| Compound | Space group | Case | Functional | Remark | Result | measured |
|---|---|---|---|---|---|---|
| Au3CsS2 | P-3m1 | V_{Cs}^{×} defect, relative to the pure elements, supercell of 36 atoms | DFT-HSE06 | doubtful: it includes the strain energy of another functional's geometry | formation enthalpy 3.86 eV | - |
| rhombohedral TaBiBa2O6 | - | Ir_{Ta} defect, site fraction 1/4 | AM05 | - | net μ_spin per cell 1.999 μ_B; largest local spin magnetic moment μ_spin 1.114 μ_B | - |
| In4PdPt2 (10-11) surface | R-3m | film thickness 10.8 Å | HISS | doubtful: it includes the strain energy of another functional's geometry | surface energy per unit area 0.79 J m-2 | - |
| In3S4 | I4_1/amd | Zn_{In} defect (6-fold site), site fraction 1/12 | PBEsol+D3(BJ) | doubtful: it includes the strain energy of another functional's geometry | substitution energy E_sub -0.54 eV | - |
| GdNbO4 | C2/c | - | HSEsol | doubtful: the k-points may have missed a band edge, or a crossing of bands | calculated energy band gap 5.10 eV | band gap 4.93 eV (monoclinic fergusonite, powder, UV-vis diffuse reflectance) |
| Zn5CdSSe5 | Cm | V_{Se}^{×} defect (site 2 of 5), relative to the pure elements, supercell of 36 atoms | DFT-PBEsol | - | formation enthalpy 2.84 eV | - |
| AlPS2Se2 | P222 | - | r²SCAN+D3(BJ) | doubtful | cell length c 9.683 angstrom | - |
| InGa2N2As | P3m1 | neutral As vacancy, 24-atom cell | DFT-PBEsol | - | density of states within about 0.4 eV of the Fermi energy 0.233 states/eV per atom | - |
| Pd8Pt3Mg2 (010) surface | P-1 | film thickness 17.7 Å | r²SCAN+SOC | - | density of states within about 0.2 eV of the Fermi energy 1.151 states/eV per atom | - |
| ZrCaP2 (11-20) surface | R3m | film thickness 5.7 Å | DFT (LDA) | doubtful: it includes the strain energy of another functional's geometry | surface energy per unit area 1.47 J m-2 | - |
| NiCoY2O6 | R-3 | Co_{Y}^{×} defect, simulation box of 40 atoms | r²SCAN+rVV10 | - | net μ_spin per cell 16 μ_B; largest local spin magnetic moment μ_spin 2.872 μ_B | - |
| ZnCuRhY3Mg3 | P3 | La_{Y} defect, site fraction 1/9 | DFT (LDA) | doubtful: it includes the strain energy of another functional's geometry | substitution energy E_sub 0.22 eV | - |
| PdPtSe2O6 | P-1 | - | mBJ | - | directionally averaged hole effective mass (harmonic mean) 2.735 m_0 | - |
| SnTlFe2O6 | R3 | Si_{Sn} defect, site fraction 1/4 | MGGAC | - | largest local spin magnetic moment μ_spin 4.069 μ_B | - |
| Al3Ga2P5 | I-4m2 | Ge_{P} defect (site 1 of 3), site fraction 1/25 | r²SCAN+rVV10 | - | substitution energy E_sub 2.46 eV | - |
| SnPtS2Se2 | C2/m | - | mTASK | - | effective mass of electrons 0.69 m_0 | - |
| PdPtHfMg (110) surface | F-43m | film thickness 4.6 Å | DFT-HSE06 | doubtful: it includes the strain energy of another functional's geometry | surface energy per unit area 1.42 J m-2 | - |
| Zr3SSe5 | P3m1 | V_{S}^{×} defect, simulation box of 36 atoms | rVV10 | doubtful: the moment doesn't fit the electron count, so bands are partly filled on this k-mesh | net μ_spin per cell 1.081 μ_B; largest local spin magnetic moment μ_spin 0.117 μ_B | - |
| Zn2La3 (001) surface | I4/mmm | film thickness 9.5 Å | DFT (LDA) | - | work function 2.94 eV | - |
| FeCo2AlC | P2/m | - | PBEsol+DMFT | - | largest paramagnetic-state d-shell local moment at long times 0.623 μ_B; max. d-shell μ_inst 1.825 μ_B | - |
| NaLiInGaS4 | I-4 | - | mTASK | - | directionally averaged hole effective mass (harmonic mean) 1.157 m_0 | - |
| VW3N4 | Imm2 | - | DFT-PBEsol | - | bulk modulus B 392 GPa | - |
| ZnAg2Ca3 | P4/mmm | - | PET-MAD-S 1.6 (machine-learned potential) | - | average volume per atom 24.8 Å³ per atom | - |
| Ag4CdGe2S7 | Cc | Se substituting for S (site 2 of 7), 1 in 14 | DFT-HSE06 | - | cell parameter a 17.68 angstrom; lattice parameter b 6.927 angstrom; cell length c 10.65 angstrom; avg. dopant–NN distance (4 neighbors) 2.549 angstrom; relative change in volume per atom 0.955 % | - |